First-principles data

1. half-Heusler TmNiSb: HSE (remark: 4f levels left out) calculated band-gap energy 0.40 eV; vs experiment: band gap = 0.26 eV (polycrystal, 97% dense, Arrhenius fit of the intrinsic resistivity above 750 K)
2. Ca2ZnMoO6 (No. 146): HSE calculated band-gap energy 3.87 eV
3. Li4Cu2S3 (No. 2): HSE calculated band-gap energy 2.66 eV
4. AgHgMnCl5 (No. 9): r²SCAN+rVV10 calculated band-gap energy 1.80 eV
5. Rb2AgInBr6 (No. 87): HSE calculated band-gap energy 1.81 eV
6. ThOTe (No. 129): HSE calculated band-gap energy 1.42 eV; vs experiment: optical gap = 1.45 eV (at an unstated temperature, by optical absorption, on a single crystal)
7. ordered Bi2Te1.5Se1.5 (No. 166): r²SCAN+rVV10 calculated band-gap energy 0.46 eV
8. Sr3Sc2O5I2 (I4/mmm): r²SCAN+rVV10 calculated band-gap energy 4.41 eV
9. Pb3TiO5 (No. 1): an optimally tuned hybrid with spin-orbit coupling calculated band-gap energy 3.66 eV
10. Ta3C2 (No. 166), no spin: r²SCAN calculated band-gap energy 0.00 eV
11. antifluorite Rb2O: r²SCAN+U+rVV10 calculated band-gap energy 1.79 eV
12. MgIn2S4 (Imma): HSE calculated band-gap energy 1.98 eV
13. Rb2CeBr4F2 (No. 12): HSE calculated band-gap energy 2.61 eV
14. GdGaI (No. 164): r²SCAN+rVV10 calculated band-gap energy 0.00 eV
15. LiCuF4 (No. 140): HSE calculated band-gap energy 3.71 eV
16. BiGaO3 (Pc): HSE06+D3 calculated band-gap energy 3.58 eV
17. Sr2Pt3O8 (No. 166): HSE calculated band-gap energy 2.44 eV
18. KBS2O8 (P1): r²SCAN calculated band-gap energy 6.48 eV
19. WNi2Ir4Ga (No. 123): r²SCAN calculated band-gap energy 0.00 eV
20. ReGaSi (No. 129): GGA-PBE calculated band-gap energy 0.15 eV
21. Y2Si2O7 (P41212): r²SCAN calculated band-gap energy 5.81 eV
22. Mg3B2N4 (No. 68): r²SCAN calculated band-gap energy 3.02 eV
23. double perovskite Cs2AgSbCl6: HSE calculated band-gap energy 2.29 eV
24. LiBeAlF6 (No. 149): HSE calculated band-gap energy 10.70 eV
25. SrLaMn2O6 (No. 225): r²SCAN calculated band-gap energy 0.00 eV
26. Cr2WMoO8 (No. 3): r²SCAN calculated band-gap energy 0.21 eV
27. BeHF (No. 14): HSE calculated band-gap energy 6.94 eV
28. CsPaOCl4 (No. 124), no spin: r²SCAN calculated band-gap energy 3.27 eV
29. RbCuBr2 (No. 140): HSE calculated band-gap energy 3.85 eV
30. delafossite CuBO2: HSE calculated band-gap energy 2.97 eV
31. O2H4SeBr2 (No. 1): r²SCAN+rVV10 calculated band-gap energy 0.67 eV
32. LaAuIn2 (No. 63): GGA-PBE calculated band-gap energy 0.00 eV